Compound; Symmetry; System; Method; Result; lab value
HgSe; Pnma; -0.75% biaxial strain in the (100) plane; HSE06+D3(BJ); "calculated min. direct gap 0.803 eV; energy difference ΔE with respect to the unstrained lattice 0.669 meV atom⁻¹; direction-averaged in-plane stress σip (positive for tension) -0.504 GPa"; unstrained HgSe (F-43m): band gap 0.0 eV (zero-gap material)
Tl3In2Cl2Br3; Cm; -1.2% biaxial strain in the (001) plane; RS-DDH; calculated min. direct gap 3.129 eV; -
Ca3Ti2O7; I4/mmm, No. 139; -; HSE06; calculated min. direct gap 3.871 eV; Ca3Ti2O7 (Cmc21): band gap 3.94 eV (single crystal, 300 K, optical absorption)
Mg2PbSiSb4; I-4, No. 82; (001) biaxial strain, ε = -1.6%; HSE12; "calculated min. direct gap 1.085 eV; energy difference ΔE with respect to the unstrained lattice 3.033 meV atom⁻¹; direction-averaged in-plane stress σip (positive for tension) -0.934 GPa"; -